crystal, space group, case, functional, result, expt.
MgMnO2(OH)2, Pm, -, DFT-r2SCAN, shear modulus μ 100 GPa; Young's modulus 242 GPa, -
Rb2Pb2O3, R32, -, DFT-r2SCAN, optical dielectric constant calculated with r2SCAN 4.42, -
PbMnO3, P6_3mc, -, DFT-r2SCAN, cell volume per atom 13.7 Å^3/atom, -
demicheleite-(Br) (BiSBr), -, -, r2SCAN+D3, cell volume per atom 27.5 Å^3/atom, volume = 26.00 Å³/atom (diffraction)
CsNaSiF6, F-43m, -, r2SCAN+rVV10, magnetic moment per atom 0.00 Bohr magnetons per atom, -
pyrite-type PdF2, -, -, DFT-HSE06, calculated direct gap Eg^dir 3.14 eV; ρ 6.24 g/cc, "PdF2 (rutile, P42/mnm): density = 5.85 g/cm³"
TbAuIn, P6_3mc, -, DFT-r2SCAN, shear modulus μ 32 GPa; Young's modulus 85 GPa, -
LiBH4, P42/nmc, -, DFT-r2SCAN, cell volume per atom 7.7 Å^3/atom, -
Cs2Rb2Al5F19, P4/mmm, compare: mixture, LDA against the same mixture, LDA energy relative to the mixture of competing phases 41 meV atom⁻¹, -
KMoF6, Immm, -, r2SCAN+U, cell volume per atom 23.3 Å^3/atom, -
U3Fe3Sb4, I-43d, -, DFT-PBE, cell volume per atom 20.3 Å^3/atom, -
Ca2ScRh3, R-3m, -, DFT-PBE, formation energy per atom -0.52 eV per atom, -